Computed values

Formula & Space group & Case & Method & Remark & Result & experiment \\
\hline
Li$_{2}$MnNb$_{3}$O$_{8}$ & R3m, rhombohedral & - & PBEsol & - & enthalpy of formation -2.36 eV per atom & - \\
GeTi$_{2}$O$_{6}$ & C222, orthorhombic & - & rigid-ion Morse (force field) & - & atomic volume 18.5 Å³/atom & - \\
Pt4Pd & C2/m & +1% biaxial strain in the (001) plane & EAM (force field) & - & atomic volume 15.0 Å³/atom & - \\
FePdNi$_{2}$ & R3m, rhombohedral & - & r2SCAN+rVV10 & - & net magnetic moment μ 1.21 μB per atom & - \\
Zr$_{2}$Nb$_{3}$CN$_{4}$ & Immm, orthorhombic & - & PBE & - & calculated energy gap 0.00 eV & - \\
Hf$_{2}$Ta$_{3}$C$_{5}$ & R$\bar{3}$m, rhombohedral & - & PBEsol & - & B$_{0}$ 306 GPa & - \\
GeSiS$_{2}$Se$_{2}$ & C2, monoclinic & uniaxial strain ε = +1% along [001] & LDA & - & atomic volume 23.4 Å³/atom & - \\
Ti$_{2}$CSi & R$\bar{3}$m, rhombohedral & biaxially strained by +1.5% in the (10$\bar{1}$0) plane & r²SCAN & - & N(E) within ~0.2 eV of E$_{F}$ 0.481 states/eV per atom; mean Fermi speed 4.104 10⁵ m/s; strain energy 6.343 meV/atom; direction-averaged in-plane stress σ$_{ip}$ (positive for tension) 4.902 GPa & - \\
AuIn & Cmmm & - & PBE & - & atomic volume 21.7 Å³/atom & - \\
InGa$_{3}$Se$_{3}$S & P3m1, trigonal & - & GW (G₀W₀@PBE) & - & calculated smallest direct gap 1.521 eV & - \\
Ba$_{2}$MnMoO$_{6}$ & Fm$\bar{3}$m, cubic & pressurized to 4.5 GPa & PBE & - & lattice constant a 8.072 Å; ρ 6.588 g/cm3; mean nearest-neighbor separation 2.147 Å; average Mn-site bond length (6 nearest neighbors) 2.081 Å & Ba2MnMoO6 (Fm-3m) at ambient pressure: a = 8.163 Å (1.5 K, high-resolution neutron powder diffraction) \\
LuAgSb4O12 & P-1 & - & r²SCAN & doubtful: it includes the strain energy of another functional's geometry & enthalpy of formation -1.65 eV per atom & - \\